Calculated properties

trigonal Al2VS4 [P-3m1] was studied in r²SCAN+rVV10, where its cell volume per atom equals 19.9 Å³ per atom.

rhombohedral Mg5Mn2Fe3H20 [R3] was studied in r²SCAN, where its cell volume per atom equals 7.4 Å³ per atom.

Within r²SCAN, orthorhombic BaBeO2 [Cmce] is found to have a cell volume per atom of 13.0 Å³ per atom.

orthorhombic ordered Cs0.75K0.25Na2BO3 [Pmm2] was studied in r²SCAN, where its cell volume per atom equals 14.1 Å³ per atom.

Within r²SCAN, monoclinic Sr12Ag4Te15 [C2/m] is found to have a cell volume per atom of 35.6 Å³ per atom.

Within r²SCAN, orthorhombic NaCdP [Pnma] is found to have a cell volume per atom of 20.9 Å³ per atom.

tetragonal SrSc2RuGe [P4/nmm] was studied in r²SCAN, where its cell volume per atom equals 23.0 Å³ per atom.

Within r²SCAN, Si5O4N4 [Pmc21] is found to have a cell volume per atom of 12.0 Å³ per atom.

Within r²SCAN+rVV10, orthorhombic KCoGa4 [Pmma] is found to have a cell volume per atom of 19.9 Å³ per atom.

Within r²SCAN, tetragonal NiGa4 [I4/mmm] is found to have a cell volume per atom of 16.7 Å³ per atom.

chalcopyrite CuFeS2 was studied in r²SCAN, where its cell volume per atom equals 18.0 Å³ per atom. In the lab, CuFeS2 (I-42d) shows a volume of 18.22 Å³/atom (diffraction).

Within r²SCAN, tetragonal ScCoC [P42/mmc] is found to have a cell volume per atom of 13.0 Å³ per atom.

Within r²SCAN, La7NdBi7IO32 [P1] is found to have a cell volume per atom of 14.8 Å³ per atom.

monoclinic ZnV2Si21O48 [C2] was studied in r²SCAN+rVV10, where its cell volume per atom equals 12.6 Å³ per atom.

Within r²SCANh, orthorhombic Sc3BO6 [Pnma] is found to have a cell volume per atom of 10.8 Å³ per atom.

ScCoSi2 [Cmcm] was studied in r²SCAN, where its cell volume per atom equals 14.8 Å³ per atom.